Task: estimate the DFT (PBE) result for MgCdZnCuO4 [Pm, no. 6] (remark: doubtful: it includes the strain energy of another functional's geometry).
Answer: MgCdZn2O4–MgCdCu2O4 mixing energy (Pm endmembers as reference) 12.41 meV per atom

Q: What does DFT (PBEsol) give for CoNiSi4 [R-3m, no. 166]?
A: The a is 3.777 Å and the lattice parameter c is 18.55 Å.

Q: What does DFT (PBE) give for LaNiSnH2 [P63/mmc]?
A: The volume is 14.9 Å³ per atom.

Task: estimate the r2SCAN meta-GGA result for neutral interstitial N (N(i)) in HfSi5N8 [I-4, no. 82] (28-atom supercell, elemental reference states) (remark: doubtful: it includes the strain energy of another functional's geometry).
Answer: formation energy 2.70 eV

Q: What does SevenNet-0+D3(BJ) (machine-learned potential) give for Cs2ZrF6 [P-3m1]?
A: The E_f is -3.41 eV/atom.

Task: estimate the PET-OMat-S+D3(BJ) (machine-learned potential) result for zinc-blende HgSe(110) surface [F-43m, no. 216] (11.1 Å slab).
Answer: γ_surf 0.31 J/m2

Q: What does r2SCAN meta-GGA give for La3Pt3In2Ga [Amm2]?
A: The calculated electronic band gap is 0.00 eV.

Q: What does SevenNet-0 (machine-learned potential) give for Si substituting for C in CaCdC2O6 [R-3] (1 in 8)?
A: The substitutional energy is -2.03 eV.

Task: estimate the HSE06 hybrid DFT result for LaTeF [P4/nmm, no. 129].
Answer: calculated electronic band gap 1.14 eV

Q: What does r2SCAN meta-GGA give for a 2D form of GeSb2Te4 [R3m, no. 160] (1 ML) (remark: doubtful)?
A: The E_vac − E_CBM is 4.68 eV.

Task: estimate the DFT (PBEsol) result for the (10-10) surface of hexagonal-diamond Ge [P63/mmc] (6.9 Å film, hydrogen-capped).
Answer: E_vac − E_CBM 3.57 eV

Task: estimate the r2SCAN+D3(BJ) result for neutral Te on the Pt site (TePt) in moncheite (PtTe2) (cell size N_atoms = 27).
Answer: electronic density of states near the Fermi level (within about 0.4 eV) 0.399 states/eV per atom

Q: What does DFT (PBEsol) give for CdSiBi2(110) surface [I-42d, no. 122] (9.2 Å slab)?
A: The work function Φ is 4.20 eV.

Q: What does DFT (PBE) give for a slab model of the (111) surface of LuH2 (thickness ≈ 14 Å)?
A: The a is 3.547 Å and the thickness between the outermost atoms is 13.31 Å.

Task: estimate the MACE-MPA-0 (machine-learned potential) result for InGa3Al2As2Sb4 [C2].
Answer: G_Hill 15.81 GPa, Young's modulus (Voigt–Reuss–Hill average) 42.74 GPa, max. Γ phonon freq. (computed cell) 227.6 cm^-1, polycrystalline Poisson's ratio ν (Hill average) 0.351, longitudinal wave speed c_L in a polycrystal 3.373 km s⁻¹ and speed of sound (shear waves, polycrystal) 1.615 km s⁻¹

Task: estimate the GW (G₀W₀@PBE) result for YAlO3 [R-3c].
Answer: calculated electronic band gap 7.16 eV

Task: estimate the PBE0 result for BaCaPb2Ti4O12 [Amm2, no. 38].
Answer: calculated electronic band gap 4.56 eV

Q: What does DFT-LDA give for CsICl2 [R-3m, no. 166]?
A: The a is 6.001 Å, the lattice parameter c is 12.01 Å, the theoretical density is 4.397 g/cc, the nearest-neighbor distance averaged over all atoms is 2.767 Å and the shortest interatomic distance is 2.531 Å.
Measurements on it find a = 6.326, c = 12.212 Å (diffraction) and a density of 3.86 g/cm³.

Task: estimate the DFT (PBE) result for a slab model of the (010) surface of CoCuSi2 (about 12 Å thick, orientation given in the ordered crystal's axes, with gold in place of the outermost copper).
Answer: electronic density of states near the Fermi level (within about 0.2 eV) 0.525 states/eV per atom

Task: estimate the DFT-LDA result for substitutional Pb on the Sb site (PbSb) (site 2 of 2) in Sb4Se3Te3 [P-1, no. 2] (substitution level 1/12) (remark: doubtful: it includes the strain energy of another functional's geometry).
Answer: substitutional energy -0.31 eV

Task: estimate the DFT (PBEsol) result for TaMo(100) surface [Cmmm, no. 65] (9.6 Å slab).
Answer: work function Φ 3.98 eV

Task: estimate the DFT (PBEsol) result for Ti2V2SiGe3 [Fmm2, no. 42].
Answer: volume 14.5 Å³ per atom

Q: What does HSE06@PBE give for a sheet of BiSbSTe2 [R3m] (3 layers) (remark: doubtful)?
A: The E_vac − E_CBM is 4.22 eV.

Q: What does SCAN give for a neutral O vacancy (site 4 of 4) in Ba3HfNb2O9 [P4/mmm] (30-atom cell)?
A: The electronic density of states near the Fermi level (within about 0.4 eV) is 0.320 states/eV per atom.

Q: What does DFT (PBE) give for InBP2(11-20) surface [P3m1, no. 156] (5.5 Å slab)?
A: The nearest-neighbor distance averaged over all atoms is 2.096 Å, the slab thickness between the outermost nuclei is 4.324 Å and the shortest interatomic distance is 1.907 Å.

Q: What does DFT (PBEsol) give for Ga3AlAs2P2(010) surface [Cm, no. 8] (9.8 Å slab)?
A: The calculated minimum vertical band gap is 1.214 eV.

Q: What does PET-OMat-S (machine-learned potential) give for substitutional Cu on the Pt site (CuPt) in K2PtC2 [P-3m1, no. 164] (substitution level 1/6)?
A: The substitutional energy is 1.29 eV.

Q: What does PBE+D3(BJ) give for WMoSe4 [Pmma, no. 51] (remark: doubtful)?
A: The electron effective mass is 0.64 m0.

Task: estimate the rev-vdW-DF2 result for Ni2P2S3Te3 [Cm, no. 8].
Answer: a 6.209 Å, unit-cell parameter b 11.29 Å, lattice parameter c 6.587 Å, theoretical density 4.929 g/cc, nearest-neighbor distance averaged over all atoms 2.246 Å and interaxial angle β in the conventional cell 106.1 deg

Task: estimate the vdW-DF-C09 result for SiGe [P1, no. 1].
Answer: calculated largest gap near E_F 0.507 eV and calculated highest occupied to lowest unoccupied eigenvalue gap 0.507 eV
In experiments on Si0.5Ge0.5 (alloy, amorphous), the optical gap is 1.45 eV (film, hydrogenated a-Si,Ge:H, about 50 at.% Ge, glow discharge, Tauc plot).

Task: estimate the PW91 result for Hf2Au [I4/mmm, no. 139].
Answer: electronic density of states near the Fermi level (within about 0.2 eV) 0.360 states/eV per atom and average Fermi velocity 4.940 10⁵ m/s

Q: What does PBE+D3(BJ) give for β-Sn-type InSb(100) surface (14.5 Å slab)?
A: The work function Φ is 4.26 eV.
Experimentally, InSb (F-43m) has a work function of 4.77 eV (300 K, photoelectric emission).